Relaxed structures from a DFT study of interstitial F in LiNbO3 (R3c)

They can include metastable forms and reference structures, such as a clean host or a free molecule. Learned potentials proposed many of the starting structures, and made any amorphous part.

A periodic cell (FLi16Nb16O48, charge +1), relaxed in HSE06 with forces of up to 0.15 eV/Å left:
81
Lattice="-5.1376 -8.8986 0 -10.2753 0 0 -5.1376 -2.9662 -9.2559" pbc="T T T"
Li -15.395 -11.817 -9.235
Li -12.849 -7.438 -9.225
Nb -17.955 -10.408 -8.496
Nb -12.811 -10.405 -8.513
Nb -10.267 -5.963 -8.496
Nb -15.403 -5.933 -8.502
O -11.799 -2.848 -7.7
O -14.458 -10.644 -7.615
O -9.308 -10.611 -7.612
O -17.323 -8.863 -7.636
O -12.214 -8.89 -7.612
O -14.402 -7.262 -7.63
O -9.27 -7.285 -7.606
O -11.884 -6.184 -7.607
O -6.759 -6.158 -7.624
O -9.622 -4.46 -7.556
O -14.758 -4.426 -7.623
O -6.672 -2.807 -7.637
Li -15.385 -8.924 -7.125
Li -10.291 -8.955 -6.899
Li -12.82 -4.458 -6.926
Li -7.656 -4.449 -6.892
Nb -12.865 -7.442 -6.186
Nb -7.774 -7.418 -6.233
Nb -10.223 -3.051 -6.237
Nb -5.119 -2.987 -6.199
O -16.442 -10.297 -5.646
O -11.287 -4.291 -5.353
O -8.531 -3.28 -5.395
O -10.88 -10.355 -5.317
O -13.894 -8.782 -5.315
O -8.711 -8.719 -5.304
O -11.24 -7.666 -5.292
O -16.344 -7.55 -5.261
O -13.488 -5.936 -5.308
O -8.342 -5.939 -5.302
O -6.111 -4.289 -5.307
O -13.776 -3.218 -5.295
Li -7.66 -1.528 -4.697
Li -10.28 -5.957 -4.589
Li -5.128 -5.835 -4.596
O -10.451 -1.839 -4.587
Li -2.729 -1.516 -4.569
Nb -15.515 -8.724 -4.007
Nb -10.293 -8.903 -3.862
Nb -12.834 -4.472 -3.877
Nb -7.702 -4.437 -3.883
O -11.922 -9.144 -2.981
O -6.765 -9.124 -3.018
O -14.757 -7.433 -2.962
O -9.638 -7.388 -2.999
O -11.826 -5.776 -3.013
O -6.695 -5.748 -2.996
O -9.34 -4.653 -3.018
O -4.206 -4.719 -3.005
O -12.259 -2.97 -2.956
O -7.103 -2.904 -2.986
O -4.134 -1.319 -2.998
F -9.26 -1.245 -2.764
Li -12.828 -7.436 -2.265
Li -7.706 -7.404 -2.286
Li -10.294 -2.967 -2.28
Li -5.098 -3.001 -2.337
Nb -10.258 -5.931 -1.571
Nb -5.13 -5.928 -1.55
Nb -7.61 -1.493 -1.483
Nb -2.569 -1.494 -1.545
O -13.435 -8.865 -0.667
O -8.343 -8.873 -0.679
O -6.144 -7.253 -0.692
O -11.267 -7.225 -0.693
O -13.784 -6.158 -0.672
O -8.638 -6.157 -0.673
O -10.881 -4.399 -0.699
O -5.764 -4.408 -0.668
O -8.657 -2.791 -0.654
O -3.558 -2.807 -0.654
O -11.2 -1.707 -0.686
O -5.995 -1.686 -0.626
Li -12.8 -4.469 -0.02
Li -10.242 -0.006 -0.009

A periodic cell (FLi16Nb16O48, net moment 1 μB), relaxed in HSE06 with forces of up to 0.11 eV/Å left:
81
Lattice="-5.1376 -8.8986 0 -10.2753 0 0 -5.1376 -2.9662 -9.2559" pbc="T T T"
Li -15.403 -11.836 -9.253
Li -5.162 -2.951 -9.164
Nb -12.844 -10.355 -8.556
Nb -17.978 -10.384 -8.501
Nb -15.411 -5.933 -8.52
Nb -10.263 -5.941 -8.533
O -14.47 -10.598 -7.659
O -12.218 -8.841 -7.67
O -9.301 -7.263 -7.653
O -6.825 -6.215 -7.726
O -11.909 -6.146 -7.669
O -9.616 -4.421 -7.657
O -11.817 -2.799 -7.655
O -6.693 -2.765 -7.691
O -9.311 -10.654 -7.621
O -17.333 -8.867 -7.623
O -14.437 -7.247 -7.634
O -14.805 -4.403 -7.642
Li -7.648 -4.469 -7.117
Li -10.282 -8.977 -6.95
Li -15.396 -8.903 -6.923
Li -12.858 -4.435 -6.945
Nb -12.83 -7.41 -6.235
Nb -7.702 -7.441 -6.245
Nb -10.235 -2.965 -6.215
Nb -5.206 -3.019 -6.163
O -6.253 -4.516 -5.657
O -10.929 -10.265 -5.498
O -8.71 -8.75 -5.357
O -13.466 -5.884 -5.361
O -11.258 -4.271 -5.356
O -16.025 -10.352 -5.34
O -13.855 -8.714 -5.344
O -16.365 -7.633 -5.338
O -11.231 -7.623 -5.316
O -8.39 -5.942 -5.317
O -13.835 -3.216 -5.319
O -8.603 -3.142 -5.311
Li -12.84 -10.284 -4.715
Li -15.372 -5.998 -4.686
Li -10.274 -5.951 -4.609
Li -12.837 -1.498 -4.632
Nb -7.623 -4.546 -4.039
Nb -10.256 -8.951 -3.945
Nb -15.406 -8.898 -3.895
Nb -12.807 -4.459 -3.918
F -6.005 -3.162 -3.823
O -11.923 -9.292 -3.069
O -11.809 -5.785 -3.054
O -6.628 -5.784 -3.107
O -9.32 -4.805 -3.111
O -4.098 -1.322 -3.057
O -6.78 -9.104 -3.03
O -9.675 -7.465 -3.018
O -14.744 -7.391 -3.021
O -4.107 -4.74 -2.983
O -12.187 -2.934 -3.04
O -9.315 -1.285 -2.974
O -7.61 -3.201 -2.581
Li -10.228 -3.04 -2.392
Li -12.808 -7.389 -2.314
Li -7.71 -7.426 -2.318
Li -4.964 -3.001 -2.266
Nb -10.258 -5.929 -1.624
Nb -5.097 -5.943 -1.582
Nb -2.547 -1.464 -1.597
Nb -7.733 -1.4 -1.529
O -10.867 -4.399 -0.76
O -8.345 -8.854 -0.724
O -13.518 -8.79 -0.692
O -11.279 -7.236 -0.73
O -6.134 -7.24 -0.728
O -13.767 -6.135 -0.668
O -8.612 -6.148 -0.744
O -5.745 -4.41 -0.738
O -3.583 -2.782 -0.737
O -11.239 -1.681 -0.673
O -6.093 -1.689 -0.71
O -8.747 -2.711 -0.607
Li -7.689 -4.423 -0.075
Li -12.804 -4.42 -0.027

A periodic cell (FLi16Nb16O48, charge -1), relaxed in HSE06 with forces of up to 0.12 eV/Å left:
81
Lattice="-5.1376 -8.8986 0 -10.2753 0 0 -5.1376 -2.9662 -9.2559" pbc="T T T"
Li -5.153 -2.966 -9.163
Nb -18.01 -10.415 -8.502
Nb -12.838 -10.368 -8.541
Nb -15.416 -5.942 -8.52
Nb -10.281 -5.941 -8.525
O -14.476 -10.595 -7.662
O -12.222 -8.836 -7.668
O -9.327 -7.277 -7.655
O -6.835 -6.247 -7.745
O -11.925 -6.134 -7.656
O -9.608 -4.432 -7.659
O -11.812 -2.825 -7.662
O -6.681 -2.745 -7.664
O -9.315 -10.681 -7.583
O -17.352 -8.911 -7.631
O -14.445 -7.261 -7.626
O -14.84 -4.439 -7.6
Li -7.651 -4.468 -7.156
Li -10.288 -8.995 -6.933
Li -15.435 -8.91 -6.933
Li -12.883 -4.419 -6.94
Nb -12.848 -7.412 -6.214
Nb -7.742 -7.416 -6.231
Nb -10.259 -2.965 -6.227
Nb -5.209 -3.046 -6.061
O -6.37 -4.514 -5.703
O -10.958 -10.266 -5.46
O -8.729 -8.766 -5.361
O -13.725 -3.247 -5.388
O -16.05 -10.353 -5.345
O -13.862 -8.719 -5.33
O -16.381 -7.634 -5.345
O -11.235 -7.608 -5.316
O -8.409 -5.97 -5.319
O -13.496 -5.905 -5.33
O -11.221 -4.296 -5.348
O -8.629 -3.124 -5.324
Li -5.186 -5.968 -4.676
Li -12.85 -1.501 -4.681
Li -12.864 -10.316 -4.617
Li -10.25 -5.936 -4.591
Nb -7.635 -4.412 -3.98
F -5.522 -3.295 -4.032
Nb -15.439 -8.884 -3.898
Nb -10.27 -8.93 -3.933
Nb -12.792 -4.453 -3.915
O -11.767 -5.79 -3.072
O -6.602 -5.703 -3.086
O -9.28 -4.785 -3.106
O -11.92 -9.184 -3.042
O -6.807 -9.083 -3.026
O -14.774 -7.379 -3.019
O -9.636 -7.445 -3.023
O -12.175 -2.923 -3.039
O -9.361 -1.265 -2.964
O -4.114 -1.296 -3.03
O -4.007 -4.771 -2.892
O -7.448 -2.934 -2.873
Li -10.194 -3.042 -2.372
Li -12.816 -7.422 -2.318
Li -7.696 -7.374 -2.347
Li -5.074 -2.959 -2.28
Nb -10.258 -5.949 -1.63
Nb -5.115 -5.94 -1.579
Nb -7.733 -1.476 -1.556
Nb -2.559 -1.468 -1.594
O -10.872 -4.411 -0.772
O -8.348 -8.87 -0.697
O -13.52 -8.834 -0.7
O -11.271 -7.241 -0.735
O -6.141 -7.249 -0.727
O -8.613 -6.153 -0.739
O -5.775 -4.402 -0.735
O -3.581 -2.785 -0.725
O -11.24 -1.684 -0.669
O -6.091 -1.692 -0.7
O -13.791 -6.157 -0.64
O -8.741 -2.759 -0.611
Li -10.285 -8.883 -0.007
Li -12.806 -4.452 -0.036
Li -7.71 -4.444 -0.03

A periodic cell (FLi16Nb16O48, charge -2, net moment 1 μB), relaxed in HSE06 with forces of up to 0.13 eV/Å left:
81
Lattice="-5.1376 -8.8986 0 -10.2753 0 0 -5.1376 -2.9662 -9.2559" pbc="T T T"
Li -5.146 -2.945 -9.169
Nb -12.825 -10.412 -8.589
Nb -10.261 -5.975 -8.578
Nb -18.006 -10.41 -8.506
Nb -15.418 -5.934 -8.515
O -9.321 -7.297 -7.655
O -6.842 -6.241 -7.746
O -11.822 -2.824 -7.661
O -6.677 -2.764 -7.655
O -9.317 -10.674 -7.594
O -14.483 -10.587 -7.644
O -17.342 -8.911 -7.629
O -12.271 -8.85 -7.626
O -14.464 -7.254 -7.618
O -11.928 -6.131 -7.641
O -14.833 -4.434 -7.595
O -9.645 -4.443 -7.614
Li -7.671 -4.48 -7.133
Li -10.305 -8.999 -6.959
Li -15.418 -8.917 -6.932
Li -12.869 -4.424 -6.94
Nb -12.802 -7.405 -6.27
Nb -10.219 -2.968 -6.272
Nb -7.748 -7.42 -6.235
Nb -5.221 -3.045 -6.065
O -6.349 -4.538 -5.692
O -10.957 -10.251 -5.477
O -8.72 -8.773 -5.356
O -13.75 -3.229 -5.384
O -16.045 -10.348 -5.332
O -13.872 -8.665 -5.287
O -16.391 -7.628 -5.349
O -11.219 -7.601 -5.313
O -8.415 -5.967 -5.326
O -13.493 -5.887 -5.316
O -11.229 -4.238 -5.299
O -8.6 -3.122 -5.324
Li -12.856 -10.284 -4.652
Li -15.438 -6.003 -4.698
Li -12.83 -1.52 -4.679
Li -10.254 -5.912 -4.6
Nb -12.793 -4.496 -3.96
Nb -7.634 -4.415 -3.979
F -5.58 -3.254 -4.031
Nb -15.415 -8.918 -3.949
Nb -10.269 -8.929 -3.937
O -11.923 -9.198 -3.05
O -11.782 -5.808 -3.064
O -6.62 -5.708 -3.086
O -9.3 -4.794 -3.115
O -6.805 -9.08 -3.011
O -9.633 -7.451 -3.018
O -14.814 -7.386 -2.987
O -12.217 -2.933 -3
O -9.353 -1.277 -2.961
O -4.122 -1.296 -3.032
O -4.031 -4.732 -2.877
O -7.471 -2.969 -2.83
Li -10.217 -3.05 -2.392
Li -12.823 -7.439 -2.325
Li -7.682 -7.385 -2.343
Li -5.036 -2.977 -2.281
Nb -10.26 -5.948 -1.631
Nb -5.071 -5.939 -1.627
Nb -7.742 -1.484 -1.554
Nb -2.512 -1.469 -1.649
O -10.879 -4.412 -0.771
O -8.342 -8.859 -0.685
O -13.526 -8.836 -0.699
O -11.265 -7.254 -0.735
O -6.142 -7.195 -0.67
O -8.623 -6.139 -0.741
O -5.775 -4.396 -0.719
O -3.595 -2.735 -0.682
O -11.223 -1.683 -0.668
O -6.1 -1.682 -0.701
O -13.763 -6.159 -0.649
O -8.739 -2.762 -0.589
Li -10.268 -8.896 -0.016
Li -7.692 -4.459 -0.031
Li -12.81 -4.434 -0.049

A periodic cell (FLi16Nb16O48, net moment 1 μB), relaxed in HSE06 with forces of up to 0.14 eV/Å left:
81
Lattice="-5.1376 -8.8986 0 -10.2753 0 0 -5.1376 -2.9662 -9.2559" pbc="T T T"
Li -7.716 -7.413 -9.251
Li -10.265 -2.984 -9.237
Li -5.154 -2.975 -9.24
Nb -17.963 -10.394 -8.522
Nb -12.83 -10.38 -8.533
Nb -15.41 -5.915 -8.506
Nb -10.285 -5.948 -8.544
O -17.357 -8.872 -7.652
O -12.226 -8.841 -7.67
O -9.284 -7.252 -7.663
O -11.916 -6.153 -7.665
O -6.811 -6.136 -7.655
O -14.772 -4.379 -7.684
O -9.639 -4.415 -7.675
O -6.693 -2.778 -7.655
O -14.466 -10.608 -7.649
O -9.322 -10.648 -7.61
O -14.439 -7.236 -7.623
O -11.814 -2.798 -7.63
Li -7.755 -4.418 -7.081
Li -15.42 -8.899 -6.914
Li -10.285 -8.922 -6.935
Li -12.841 -4.441 -6.933
Nb -12.843 -7.419 -6.218
Nb -7.727 -7.398 -6.214
Nb -10.246 -2.982 -6.222
Nb -5.083 -2.934 -6.199
O -6.098 -4.66 -5.734
O -10.895 -10.218 -5.499
O -13.698 -3.197 -5.414
O -8.557 -3.202 -5.37
O -16.017 -10.371 -5.334
O -13.849 -8.721 -5.326
O -8.705 -8.729 -5.34
O -16.365 -7.648 -5.343
O -11.224 -7.602 -5.321
O -13.459 -5.884 -5.347
O -8.402 -5.933 -5.306
O -11.211 -4.3 -5.334
Li -12.841 -10.341 -4.632
Li -15.376 -6.045 -4.611
Li -10.286 -5.967 -4.598
Li -12.82 -1.487 -4.628
F -5.658 -3.372 -4.26
Nb -15.441 -8.903 -3.898
Nb -10.277 -8.917 -3.929
Nb -12.801 -4.473 -3.908
Nb -7.767 -4.451 -3.899
O -11.921 -9.194 -3.05
O -6.673 -5.717 -3.064
O -4.14 -1.326 -3.051
O -6.811 -9.114 -3.038
O -14.796 -7.375 -3.03
O -9.663 -7.417 -3.012
O -11.806 -5.791 -3.03
O -4.086 -4.756 -2.963
O -9.36 -4.729 -3.034
O -12.205 -2.935 -3.041
O -9.347 -1.271 -2.96
O -7.404 -2.957 -2.852
Li -5.142 -2.996 -2.374
Li -12.854 -7.447 -2.33
Li -7.72 -7.419 -2.313
Li -10.289 -2.958 -2.268
Nb -10.295 -5.956 -1.567
Nb -5.131 -5.941 -1.585
Nb -2.589 -1.486 -1.601
Nb -7.737 -1.478 -1.548
O -8.348 -8.869 -0.708
O -13.508 -8.826 -0.699
O -11.293 -7.276 -0.698
O -6.157 -7.254 -0.726
O -13.8 -6.16 -0.665
O -8.647 -6.155 -0.72
O -10.916 -4.434 -0.703
O -5.78 -4.409 -0.733
O -3.596 -2.801 -0.733
O -11.247 -1.715 -0.705
O -6.095 -1.697 -0.697
O -8.762 -2.772 -0.636
Li -7.721 -4.45 -0.002

A periodic cell (FLi16Nb16O48, charge -3), relaxed in HSE06 with forces of up to 0.18 eV/Å left:
81
Lattice="-5.1376 -8.8986 0 -10.2753 0 0 -5.1376 -2.9662 -9.2559" pbc="T T T"
Li -15.354 -3.091 -9.24
Li -10.291 -2.971 -9.219
Nb -17.928 -10.425 -8.609
Nb -12.803 -10.413 -8.531
Nb -15.466 -6.048 -8.481
Nb -10.233 -5.977 -8.534
O -7.088 -6.177 -7.976
O -14.224 -7.382 -7.856
O -14.452 -10.646 -7.625
O -9.304 -10.604 -7.595
O -12.148 -8.968 -7.577
O -9.347 -7.302 -7.593
O -11.9 -6.166 -7.644
O -14.844 -4.457 -7.603
O -9.627 -4.471 -7.624
O -6.704 -2.853 -7.64
O -11.806 -2.829 -7.64
O -17.312 -8.904 -7.509
Li -15.303 -8.967 -7.092
Li -12.841 -4.475 -6.97
Li -7.708 -4.494 -7.015
Li -10.219 -8.943 -6.891
Nb -7.582 -7.391 -6.354
F -15.825 -6.503 -6.398
Nb -12.872 -7.405 -6.283
Nb -5.053 -2.963 -6.294
Nb -10.281 -2.996 -6.2
O -14 -8.691 -5.382
O -13.451 -5.904 -5.364
O -8.276 -5.859 -5.352
O -16.076 -10.425 -5.291
O -10.94 -10.35 -5.323
O -8.832 -8.643 -5.336
O -11.307 -7.646 -5.323
O -11.242 -4.343 -5.326
O -13.727 -3.205 -5.327
O -8.645 -3.159 -5.306
O -6.126 -4.149 -5.212
O -6.452 -7.864 -4.878
Li -7.734 -10.315 -4.675
Li -10.227 -6.004 -4.655
Li -5.121 -5.876 -4.655
Li -7.67 -1.5 -4.598
Nb -10.26 -8.984 -4.014
Nb -7.654 -4.485 -3.982
Nb -15.395 -8.938 -3.887
Nb -12.814 -4.485 -3.88
Li -7.648 -7.531 -3.287
O -11.934 -9.16 -3.015
O -14.751 -7.446 -2.974
O -9.663 -7.425 -3.017
O -11.848 -5.82 -3.019
O -6.664 -5.799 -3.025
O -9.324 -4.697 -2.986
O -4.19 -4.725 -3.021
O -9.29 -1.379 -3.009
O -4.105 -1.346 -3.046
O -6.741 -9.278 -2.882
O -12.188 -3.031 -2.948
O -7.11 -2.981 -2.892
Li -12.78 -7.478 -2.32
Li -5.113 -3.004 -2.336
Li -10.233 -3.024 -2.202
Nb -10.144 -5.978 -1.666
Nb -5.169 -5.989 -1.565
Nb -7.675 -1.515 -1.621
Nb -2.579 -1.486 -1.555
O -3.683 -2.871 -0.785
O -13.466 -8.848 -0.677
O -8.582 -6.206 -0.671
O -13.785 -6.123 -0.677
O -10.863 -4.471 -0.679
O -5.828 -4.488 -0.686
O -8.391 -8.963 -0.601
O -6.073 -7.327 -0.646
O -11.252 -7.195 -0.637
O -8.797 -2.71 -0.629
O -11.255 -1.763 -0.643
O -6.091 -1.711 -0.644
Li -12.789 -4.423 -0.188
Li -7.776 -4.391 -0.079

A periodic cell (FLi16Nb16O48, charge +7), relaxed in DD-RSH-CAM with forces of up to 0.17 eV/Å left:
81
Lattice="-5.1376 -8.8986 0 -10.2753 0 0 -5.1376 -2.9662 -9.2559" pbc="T T T"
Nb -15.07 -5.831 -8.737
Nb -12.82 -10.366 -8.584
Nb -17.9 -10.166 -8.582
Nb -10.23 -5.909 -8.478
Li -7.711 -4.225 -8.021
O -14.64 -4.343 -7.757
O -9.256 -10.481 -7.592
O -12.252 -8.914 -7.56
O -17.288 -8.747 -7.558
O -14.406 -7.167 -7.65
O -11.848 -6.222 -7.641
O -9.622 -4.422 -7.573
O -11.9 -2.755 -7.577
O -6.619 -2.727 -7.626
O -14.356 -10.707 -7.526
O -9.158 -7.182 -7.529
Li -15.255 -8.852 -7.091
Li -10.374 -8.818 -6.991
Li -12.866 -4.523 -6.864
O -6.522 -5.532 -6.792
Nb -10.53 -2.935 -6.364
Nb -4.936 -2.804 -6.433
Nb -7.865 -7.528 -6.158
Nb -12.842 -7.389 -6.222
Li -12.636 -10.152 -5.907
O -6.231 -4.729 -5.835
O -13.946 -8.662 -5.41
O -10.861 -10.463 -5.32
O -16.011 -10.363 -5.307
O -11.256 -7.768 -5.287
O -13.409 -5.89 -5.312
O -11.264 -4.27 -5.299
O -13.83 -3.284 -5.312
O -8.711 -8.785 -5.243
O -16.422 -7.552 -5.207
O -8.452 -5.988 -5.127
O -8.646 -3.07 -4.921
Li -10.431 -6.038 -4.633
Li -15.16 -6.022 -4.497
Li -12.84 -1.61 -4.523
O -8.406 -1.966 -4.258
Nb -15.558 -8.728 -4.09
Nb -10.313 -8.969 -3.858
Nb -12.821 -4.508 -3.896
Nb -7.78 -4.825 -3.829
O -9.166 -1.748 -3.251
O -6.659 -9.255 -2.953
O -14.738 -7.502 -2.995
O -11.78 -5.752 -2.955
O -4.178 -4.815 -3.018
F -6.824 -3.231 -3.002
O -12.258 -2.992 -2.96
O -4.12 -1.335 -2.967
O -11.953 -9.224 -2.941
O -9.725 -7.489 -2.947
O -6.664 -5.912 -2.945
O -9.266 -4.755 -2.857
Li -12.865 -7.414 -2.513
Li -10.404 -3.227 -2.406
Li -4.995 -3.108 -2.368
Li -7.717 -7.572 -2.226
Nb -2.584 -1.54 -1.622
Nb -10.281 -5.993 -1.521
Nb -5.115 -5.963 -1.542
Nb -7.518 -1.321 -1.466
O -8.615 -2.797 -0.797
O -6.095 -7.261 -0.667
O -13.693 -6.166 -0.662
O -8.622 -6.235 -0.673
O -10.843 -4.459 -0.657
O -5.672 -4.473 -0.654
O -13.441 -8.865 -0.635
O -8.253 -8.946 -0.619
O -11.234 -7.296 -0.553
O -3.581 -2.801 -0.647
O -5.998 -1.655 -0.582
Li -12.803 -4.405 -0.5
O -11.315 -1.844 -0.504
Li -15.458 -8.903 -0.122
Li -10.142 -8.898 -0.043
Li -7.564 -4.535 -0.017

A periodic cell (FLi16Nb16O48, charge +6, net moment 1 μB), relaxed in DD-RSH-CAM with forces of up to 0.10 eV/Å left:
81
Lattice="-5.1376 -8.8986 0 -10.2753 0 0 -5.1376 -2.9662 -9.2559" pbc="T T T"
Nb -15.072 -5.836 -8.744
Nb -12.822 -10.358 -8.561
Nb -17.876 -10.221 -8.577
Nb -10.234 -5.916 -8.495
Li -7.719 -4.221 -8.023
O -14.637 -4.349 -7.762
O -9.256 -10.504 -7.61
O -12.23 -8.905 -7.569
O -17.302 -8.775 -7.578
O -14.404 -7.167 -7.649
O -11.851 -6.207 -7.647
O -9.63 -4.408 -7.625
O -11.853 -2.756 -7.587
O -6.609 -2.743 -7.648
O -14.33 -10.69 -7.483
O -9.123 -7.152 -7.539
Li -15.268 -8.832 -7.022
Li -10.353 -8.811 -6.982
Li -12.839 -4.488 -6.886
O -6.521 -5.539 -6.79
Nb -4.944 -2.805 -6.436
Nb -10.472 -2.943 -6.305
Nb -12.837 -7.361 -6.23
Nb -7.819 -7.536 -6.144
Li -12.692 -10.102 -5.803
O -6.228 -4.733 -5.84
O -13.946 -8.61 -5.427
O -16.05 -10.368 -5.324
O -10.849 -10.447 -5.339
O -8.704 -8.789 -5.259
O -11.241 -7.75 -5.299
O -13.416 -5.877 -5.305
O -11.261 -4.286 -5.305
O -13.832 -3.282 -5.317
O -16.41 -7.632 -5.213
O -8.449 -5.999 -5.112
O -8.728 -3.148 -4.892
Li -10.437 -6.05 -4.622
Li -15.193 -6.074 -4.481
Li -12.847 -1.611 -4.532
O -8.353 -1.953 -4.331
Nb -15.49 -8.809 -4.028
Nb -10.298 -8.944 -3.864
Nb -12.828 -4.502 -3.887
Nb -7.825 -4.783 -3.842
O -9.155 -1.593 -3.249
O -11.921 -9.177 -2.951
O -14.742 -7.487 -2.998
O -9.702 -7.471 -2.959
O -6.645 -5.853 -2.965
O -11.787 -5.754 -2.951
O -4.171 -4.795 -3
O -12.242 -2.978 -2.983
O -4.106 -1.325 -2.976
O -6.64 -9.245 -2.928
F -6.846 -3.22 -2.938
O -9.289 -4.757 -2.828
Li -12.859 -7.406 -2.451
Li -10.331 -3.115 -2.507
Li -5.022 -3.085 -2.339
Li -7.69 -7.537 -2.23
Nb -2.591 -1.54 -1.619
Nb -7.562 -1.369 -1.571
Nb -10.292 -5.975 -1.507
Nb -5.121 -5.971 -1.545
O -8.634 -2.839 -0.796
O -13.448 -8.922 -0.68
O -6.118 -7.27 -0.69
O -13.704 -6.211 -0.673
O -8.637 -6.238 -0.656
O -3.582 -2.817 -0.668
O -6.038 -1.728 -0.652
O -8.269 -8.963 -0.604
O -11.246 -7.321 -0.588
O -10.878 -4.483 -0.608
O -5.668 -4.493 -0.628
O -11.318 -1.847 -0.505
Li -12.841 -4.443 -0.424
Li -15.458 -8.904 -0.122
Li -7.571 -4.525 -0.023
Li -5.056 -0.054 -0.035

A periodic cell (FLi16Nb16O48, charge +5), relaxed in DD-RSH-CAM with forces of up to 0.23 eV/Å left:
81
Lattice="-5.1376 -8.8986 0 -10.2753 0 0 -5.1376 -2.9662 -9.2559" pbc="T T T"
Li -12.681 -7.433 -9.226
Li -10.059 -2.989 -9.226
Nb -17.822 -10.655 -8.877
Nb -15.204 -5.866 -8.564
Nb -12.807 -10.338 -8.521
Nb -10.186 -6.015 -8.476
O -11.839 -6.151 -7.681
O -9.642 -4.427 -7.684
O -11.799 -2.816 -7.662
O -14.379 -10.66 -7.618
O -12.23 -8.801 -7.644
O -14.403 -7.198 -7.559
O -14.784 -4.362 -7.631
O -6.509 -2.658 -7.62
O -17.39 -8.973 -7.506
O -9.259 -7.272 -7.476
O -6.716 -6.047 -7.542
O -9.013 -10.142 -7.348
Li -7.724 -4.202 -7.1
Li -10.429 -8.815 -6.98
Li -15.299 -9.026 -6.852
Li -12.818 -4.428 -6.885
O -8.05 -9.486 -6.571
Nb -7.578 -7.124 -6.4
Nb -12.888 -7.418 -6.213
Nb -10.262 -3.026 -6.21
Nb -5.203 -2.994 -6.086
O -8.615 -3.283 -5.37
O -13.795 -3.239 -5.354
O -15.93 -10.374 -5.314
O -13.849 -8.686 -5.325
O -16.475 -7.733 -5.285
O -11.173 -7.73 -5.289
O -13.396 -5.906 -5.286
O -6.14 -4.308 -5.252
O -11.288 -4.243 -5.285
O -10.944 -10.386 -5.195
O -8.368 -5.97 -5.22
Li -12.957 -10.432 -4.953
Li -12.684 -1.729 -4.813
Li -10.347 -5.964 -4.618
Li -15.34 -5.914 -4.511
F -8.78 -9.499 -4.163
Nb -15.538 -8.847 -3.918
Nb -7.729 -4.531 -3.907
Nb -12.881 -4.444 -3.897
Nb -10.547 -8.827 -3.799
O -14.838 -7.36 -3.052
O -9.776 -7.38 -2.964
O -6.728 -5.729 -2.963
O -9.355 -4.66 -2.963
O -4.214 -4.729 -3.024
O -7.133 -2.943 -2.999
O -12.395 -2.829 -3.026
O -9.318 -1.359 -2.975
O -6.686 -9.135 -2.864
O -12.158 -8.983 -2.944
O -11.848 -5.641 -2.929
Li -12.959 -7.23 -2.581
Li -10.462 -2.96 -2.483
Li -7.737 -7.481 -2.276
Li -5.256 -3.21 -2.328
O -4.894 -1.347 -2.204
Nb -7.856 -1.572 -1.858
Nb -5.119 -5.97 -1.562
Nb -10.182 -5.831 -1.594
Nb -2.559 -1.546 -1.483
O -5.814 -1.508 -1.11
O -6.109 -7.226 -0.669
O -13.744 -6.25 -0.743
O -8.616 -6.172 -0.686
O -5.665 -4.386 -0.695
O -11.21 -1.788 -0.666
O -13.544 -8.982 -0.603
O -8.218 -8.876 -0.635
O -11.223 -7.246 -0.632
O -10.864 -4.437 -0.604
O -3.469 -2.862 -0.565
O -8.619 -2.786 -0.611
Li -12.801 -4.541 -0.461
Li -0.179 -0.069 -0.12

A periodic cell (FLi16Nb16O48, charge +4, net moment 1 μB), relaxed in DD-RSH-CAM with forces of up to 0.37 eV/Å left:
81
Lattice="-5.1376 -8.8986 0 -10.2753 0 0 -5.1376 -2.9662 -9.2559" pbc="T T T"
Li -10.163 -3.019 -9.252
Li -12.785 -7.446 -9.231
Nb -17.686 -10.319 -8.699
Nb -15.328 -5.996 -8.635
Nb -12.866 -10.398 -8.494
Nb -10.298 -5.86 -8.546
Li -10.456 -8.592 -8.243
O -17.347 -8.825 -7.686
O -12.281 -8.822 -7.683
O -9.189 -7.155 -7.73
O -9.678 -4.363 -7.654
O -14.458 -10.627 -7.605
O -14.442 -7.179 -7.598
O -11.856 -6.199 -7.601
O -6.744 -5.987 -7.593
O -14.794 -4.373 -7.621
O -11.858 -2.749 -7.607
O -6.645 -2.716 -7.527
O -9.252 -10.39 -7.248
Li -7.833 -4.301 -7.001
Li -15.386 -8.924 -6.867
Li -12.785 -4.486 -6.928
O -9.566 -9.343 -6.568
Nb -7.564 -7.165 -6.428
Nb -12.806 -7.464 -6.176
Nb -5.187 -3.301 -6.222
Nb -10.313 -2.995 -6.186
O -8.775 -9.046 -5.58
O -16.424 -7.691 -5.358
O -16.016 -10.37 -5.29
O -13.871 -8.721 -5.331
O -8.391 -6.011 -5.284
O -13.424 -5.939 -5.306
O -6.177 -4.45 -5.263
O -11.333 -4.268 -5.313
O -8.668 -3.289 -5.318
O -13.9 -3.239 -5.268
O -11.211 -7.743 -5.232
F -5.928 -1.652 -5.121
Li -10.309 -5.961 -4.728
Li -15.354 -6.067 -4.596
Li -12.81 -1.668 -4.567
Li -7.848 -1.559 -4.63
Nb -15.465 -8.926 -3.91
Nb -12.856 -4.498 -3.867
Nb -7.728 -4.461 -3.854
Nb -10.393 -8.844 -3.75
O -6.797 -9.145 -3.032
O -14.847 -7.38 -3.04
O -9.658 -7.391 -2.963
O -9.401 -4.666 -2.975
O -4.211 -4.725 -2.978
O -7.148 -2.969 -2.989
O -12.27 -2.943 -3.026
O -9.273 -1.272 -2.975
O -4.159 -1.252 -3.049
O -11.968 -9.083 -2.883
O -11.863 -5.767 -2.946
O -6.77 -5.765 -2.932
Li -12.937 -7.363 -2.438
Li -10.35 -2.878 -2.439
Li -7.716 -7.463 -2.283
Li -5.128 -2.962 -2.343
Nb -5.176 -5.969 -1.638
Nb -10.196 -5.822 -1.633
Nb -2.578 -1.48 -1.595
Nb -7.763 -1.438 -1.532
O -3.635 -2.744 -0.752
O -8.279 -8.847 -0.673
O -11.209 -7.273 -0.695
O -8.685 -6.156 -0.674
O -11.233 -1.734 -0.726
O -6.128 -1.726 -0.691
O -13.509 -8.895 -0.564
O -6.125 -7.213 -0.609
O -13.849 -6.253 -0.617
O -5.717 -4.5 -0.601
O -10.939 -4.426 -0.622
O -8.732 -2.813 -0.65
Li -5.233 -8.942 -0.178
Li -2.722 -4.443 -0.178
